| Crystal | Space group | System | Functional | Remark | Result | expt. |
|---|---|---|---|---|---|---|
| (10-11) Hf4NS surface | No. 194 | - | r2SCAN | - | surface energy σ 2.0 J/m2 | - |
| LaThPbSb | No. 25 | - | PBEsol | - | volume 33 Å³ per atom | - |
| Sc2S3-type lutetium sesquiselenide | - | H_i | r²SCAN+rVV10, against HSE06's band edges | - | deepest defect level measured from the nearest band edge 0.64 eV; donor ionization energy 0.64 eV; acceptor level of interstitial hydrogen above the valence-band maximum 1.33 eV | - |
| CaHf2Ge2H | No. 115 | - | PBE | - | ρ 7.37 g/cm^3; ΔE vs. competing phases 277 meV per atom; cohesive energy Ec 4.46 eV atom⁻¹; density of states at the Fermi level 0.59 per eV per atom | - |
| SnGeO3 | No. 148 | - | vdW-DF3-opt2 | - | computed energy band gap 2.3 eV | - |
| (110) Sc3AgO surface | No. 221 | - | r2SCAN | - | work function φ 2.8 eV | - |
| ThOSe (thorium oxide selenide) | No. 129 | - | optB86b-vdW | - | computed Eg (direct) 0.77 eV | band gap 1.65 eV (single crystal, single-crystal optical absorption) |
| Ti3Ta2Ga2C4 | No. 166 | compare: mixture | PBEsol | - | PBEsol equilibrium volume 12.42 Å³ per atom; formation energy calculated with the PBEsol functional -0.757 eV atom⁻¹ | - |
| (110) C-type lutetium disilicate surface | - | against: SiC | r2SCAN | - | IE (semilocal DFT) 7.37 eV; electron affinity (semilocal DFT) 2.06 eV | - |
| Ac2AsTe | R-3m | (10-14) surface | r2SCAN | - | surface energy σ 0.6 J/m2 | - |
| Cu: the Cu(100) surface with 2 Cu and 1 Si added, structure d6f9d0 | - | - | r2SCAN | - | energy relative to the starting structure -0.61 eV | - |
| Ba2P | P-3m1 | - | r²SCAN+rVV10 | - | total magnetic moment per atom 0.0 μ_B/atom | - |
| TmNi4In | No. 216 | - | r2SCAN | - | ρ 10.33 g/cm^3; ΔE vs. competing phases -44 meV per atom; density of states at the Fermi level 0.74 per eV per atom | - |
| Si: silicon with 1 Na added and 3 Si removed, in charge state −1, structure b5a6af | - | - | PBEsol | - | energy relative to the starting structure -2.34 eV | - |
| (10-14) ZrNbN2 surface | No. 166 | - | PBE | - | work function φ 2.7 eV | - |
| 10^19.3 cm⁻³ Nb-doped WSe2 from growth at 1100 °C and anion share 0.75 | - | - | r²SCAN | an upper limit | base-10 logarithm of the compensating charge per cubic centimeter 12 | - |
| Cd recoil in GaP under −2% strain | - | - | PBEsol with the dimer method | - | recombination barrier 0.423 eV | - |
| CaNi2Zn3 | No. 191 | - | r2SCAN | - | volume 15 Å³ per atom | - |
| (110) Ba2ZnPN surface | No. 12 | - | r²SCAN+rVV10 | - | ionization energy 2.6 eV | - |
| Sr2LaCu4 | No. 166 | - | r2SCAN | - | total magnetic moment per atom 0.0 μ_B/atom | - |
| NaAs4O6I | No. 191 | - | optB86b-vdW | - | ρ 4.18 g/cm^3; ΔE vs. competing phases 24 meV per atom | - |
| HfO2: polar orthorhombic HfO2 with 1 Al added, and 1 Hf and 2 O removed, in charge state +1, structure 4c8b76 | - | - | PBEsol | - | energy relative to the starting structure 0.86 eV | - |
| K3SbSe4 (potassium tetraselenoantimonate) | No. 36 | - | HSE06 | - | computed energy band gap 2.4 eV | - |
| Cs2AgSbCl6 (caesium silver antimony chloride) | No. 166 | - | r²SCAN+rVV10 | - | volume 30 Å³ per atom | Cs2AgSbCl6 (Fm-3m): volume 30.32 Å³/atom (213 K, diffraction) |